First-principles data

Formula, Symmetry, Case, experimental value, Method, Computed band gap [eV]
orthorhombic HfGeTe4(110), Cmc21, 11.5 Å thick layer, bulk HfGeTe4 (Cmc21): band gap = 0.6 eV (UV-vis-NIR absorption), r2SCAN, 0.6
monoclinic In3NPAs, Cm, -, -, HSE06+D3(BJ), 0.0
PbSO3, -, nanosheet, -, HSEsol, 4.9
monoclinic InGa2Al2SbAs4, Cm, -, -, PBE, 0.3
monoclinic GeSi2N4, Pm, -, -, r2SCAN+rVV10, 4.3
rhombohedral CdCl2, R-3m, "nanosheet, 1L", "bulk CdCl2 (R-3m): band gap = 6.4 eV (single crystal, near-normal-incidence reflectance)", PBE+D3(BJ), 3.9
MnV3Al2B4, Cm, -, -, LDA, 0.0
VO2(B), C2/m, "(001) slab, 18.5 Å thick layer", "VO2 (C2/m): band gap = 0.6 eV (give or take 0.1, in a phase that strain holds, at an unstated temperature, by infrared spectroscopy and ellipsometry, on a twinned crystal)", r2SCAN, 0.0
tetragonal AlVO4(100), I-4m2, 7.4 Å thick layer, -, HSE06, 2.7
monoclinic Ga5P2As2Sb(010), Cm, 6.0 Å thick layer, -, LDA, 0.1
Nb2CN, P-6m2, -, -, optB88-vdW, 0.0
tetragonal Ga3As2Sb, I-4m2, -, -, HSEsol, 0.8
orthorhombic MnRuP2(010), Pmc21, 18.3 Å thick layer, -, r2SCAN+rVV10, 0.0
trigonal NiZnSn2, P-3m1, -, -, r2SCAN, 0.0
cubic ZrO2, Fm-3m, -, "band gap = 5.8 eV (cubic fluorite, indirect)", HSE06@PBE, 5.4
rhombohedral Tl2GeCl3I3, R3m, -, -, LDA, 0.0